Simulation summary

* α-CsCl (space group Pm-3m): r2SCAN+D4 longitudinal sound speed c<sub>l</sub> 2.93 km/s, transverse sound velocity 1.69 km/s, Debye temperature θ<sub>D</sub> 170 K [experiment: longitudinal speed of sound 2.809 km/s (CsCl type, 298 K, Hill average from single-crystal constants, ultrasonic pulse), transverse speed of sound 1.585 km/s (CsCl structure, polycrystal, derived from elastic constants and density, VRH average), Debye temperature 174 K (CsCl structure, calorimetric, near 0 K, low-temperature specific heat)]
* C15 ZrZn<sub>2</sub>: rVV10 longitudinal sound speed c<sub>l</sub> 5.04 km/s, transverse sound velocity 2.85 km/s, Debye temperature θ<sub>D</sub> 367 K [experiment: Debye temperature 340 K (single crystal, calorimetric, T^3 term of the specific heat below 7 K)]
* corundum-type Ti2O3 (space group R-3c): B3LYP calculated VBM–CBM gap 1.90 eV [experiment: band gap 0.2 eV (corundum, optical conductivity)]
* cubic Laves phase LaRh<sub>2</sub>: HSE06+D3 volume per atom 17.5 Å³/atom [experiment: volume 18.49 Å³/atom (diffraction)]
* corundum-type V2O3 (space group R-3c): vdW-DF3-opt2 longitudinal sound speed c<sub>l</sub> 8.75 km/s, transverse sound velocity 4.73 km/s, Debye temperature θ<sub>D</sub> 736 K [experiment: longitudinal speed of sound 7.517 km/s (α-Al2O3 type (trigonal), single crystal, 273 K, Hill average, ultrasonic pulse), transverse speed of sound 4.058 km/s (α-Al2O3 type (trigonal), single crystal, 273 K, Hill average, ultrasonic pulse), Debye temperature 621.3 K (α-Al2O3 type (trigonal), single crystal, 273 K, from elastic constants, from Hill average moduli, ultrasonic pulse)]
* rock-salt lithium bromide: HSE06 calculated VBM–CBM gap 6.21 eV [experiment: optical gap 7.2 eV (lowest absorption peak)]
* Fe<sub>3</sub>Al<sub>2</sub>Si<sub>3</sub>O<sub>12</sub> (space group Ia-3d, #230): HSE06 rigidity modulus μ of the isotropic aggregate 90.0 GPa, polycrystalline elastic modulus E 230 GPa, ν (polycrystalline) 0.280, C11 303 GPa, C12 111 GPa, C13 111 GPa [experiment: shear modulus 99 GPa (almandine garnet), Young's modulus 241.8 GPa (almandine), Poisson's ratio 0.27 (almandine), C11 304.8 GPa (almandine garnet, single crystal, 293 K, natural garnet), C12 112.3 GPa (almandine garnet, single crystal, 293 K, natural garnet)]
* tetragonal iron hemiboride (space group I4/mcm, #140): r2SCAN+rVV10 formation energy from the elements -0.26 eV/atom [experiment: formation enthalpy -71 kJ/mol]